trigonal Co2Si2Ge (No. 164) / HSE06 / B0: 198 GPa
tetragonal NiPt5 (No. 123) / r²SCAN / electronic density of states near the Fermi level (within about 0.2 eV): 1.041 states/eV per atom / spin polarisation of the electronic states near the Fermi level: -29.91 % / maximum spin magnetic moment on a single atom: 1.074 Bohr magnetons
orthorhombic W2CrV3 (No. 38) / r²SCAN (remark: doubtful: the reference from which the result counts may be unsound) / E_form: -0.01 eV/atom
rhombohedral CdO (No. 160) / HSE06 / calculated smallest direct gap: 1.061 eV; vs measured: CdO (cubic, Fm-3m): smallest direct gap = 2.27 eV
tetragonal BiIn (No. 129) / r²SCAN (remark: doubtful: it relaxed to a cell whose proportions differ from the given one's by over 8%) / electronic density of states near the Fermi level (within about 0.4 eV): 0.285 states/eV per atom
rhombohedral SnAu3NiAg (No. 160) / PBEsol / electronic density of states near the Fermi level (within about 0.4 eV): 0.495 states/eV per atom / Γ-point frequency of the computational cell's topmost phonon branch: 268.4 cm^-1
chalcopyrite AgAlSe2 (I-42d), at 1.5 GPa / HISS+SOC / calculated band-gap energy: 2.81 eV; vs measured: AgAlSe2 (I-42d) at ambient pressure: band gap = 2.55 eV
NiAs-type SnAu / vdW-DF3-opt1 / electronic density of states near the Fermi level (within about 0.2 eV): 0.330 states/eV per atom / Fermi-surface average of vF: 11.42 10⁵ m/s
rhombohedral Zn5S2SeTe2 (No. 160) / HSE06 / unit cell dimension a: 4.084 angstrom / cell length c: 50.06 angstrom / density: 4.997 g/cm3 / average nearest-neighbor distance ⟨dNN⟩: 2.454 angstrom / shortest bond length from Te to its first coordination sphere: 2.580 angstrom / distance from Te to its farthest first-shell neighbor: 2.657 angstrom
tetragonal Zn2GeSiN4 (No. 121), [001] axis strained uniaxially by -1% / GW (G0W0 from r²SCAN) / calculated smallest direct gap: 3.442 eV
monoclinic Zr2TiS6 (No. 12) / r²SCAN+rVV10 / mh* (harmonic average over directions): 0.711 m_0
monoclinic ZrS2Br2 (No. 12), (001) plane strained biaxially by +1% / HSE06+D3 / calculated band-gap energy: 2.38 eV
monoclinic SnTiHf2Se8 (No. 12) / optPBE-vdW / E_form: -1.03 eV/atom
hexagonal Ga3ScO6 (No. 187) / PBEsol / electron effective mass m*: 0.24 m_0
Ba2AuSb (P4/mmm) / AM05 / lowest optical phonon frequency at Γ (imaginary shown as negative): 30.68 cm^-1
cubic Sn3AlPd2 (No. 224) / PET-OMAD-S (machine-learned potential) / B0: 90 GPa